| Compound | Space group | System | Theory | Result | experiment |
|---|---|---|---|---|---|
| trigonal TiSiC<sub>2</sub> | P3m1 | - | PET-MAD-S 1.6 (machine-learned potential) | elastic constant C<sub>44</sub> 76.34 GPa; Poisson's ratio ν<sub>H</sub> in the Hill approximation 0.258; speed of sound (longitudinal, polycrystalline) 9.554 km s⁻¹; polycrystalline transverse sound velocity 5.458 km s⁻¹; θ<sub>D</sub> from elastic constants 795.7 K | - |
| rhombohedral TaZr<sub>3</sub>N<sub>4</sub> | R-3m | - | DFT-LDA | density of states within about 0.2 eV of the Fermi energy 0.328 states/eV per atom | - |
| cubic Mg<sub>4</sub>VN<sub>4</sub> | P-43m | (001)-plane biaxial strain: -1.2% | r2SCAN+rVV10 | density of states within about 0.2 eV of the Fermi energy 0.306 states/eV per atom; spin polarization P close to the Fermi level 100 %; maximum site-projected spin moment 1.095 μ_B | - |
| hexagonal InN | P-6m2 | - | r²SCAN | density of states within about 0.2 eV of the Fermi energy 0.079 states/eV per atom; E − E<sub>WZ</sub> 577.0 meV per atom | - |
| orthorhombic CuGaO<sub>2</sub> | Pna2<sub>1</sub> | (100)-plane biaxial strain: -1% | PET-OMat-S (machine-learned potential) | cell volume per atom 12 Å³ per atom | unstrained CuGaO2 (Pna21): volume = 11.90 Å³/atom (293 K, diffraction) |
| VReS4 | - | sheet | GGA-PBE | mean nearest-neighbor separation 2.355 Å; distance between the outermost atomic planes 3.055 Å; a 3.126 Å; unit-cell edge length b 5.430 Å; mean distance between the vanadium site and the 6 closest atoms 2.353 Å | - |
| orthorhombic HfZrTi<sub>2</sub>N<sub>4</sub> | Cmme | - | MACE-MPA-0 (machine-learned potential) | cell volume per atom 11 Å³ per atom | - |
| tetragonal TaO<sub>2</sub> | I4<sub>1</sub>/amd | - | r²SCAN | cell volume per atom 12 Å³ per atom | TaO2 (I41/a): volume = 11.31 Å³/atom (diffraction) |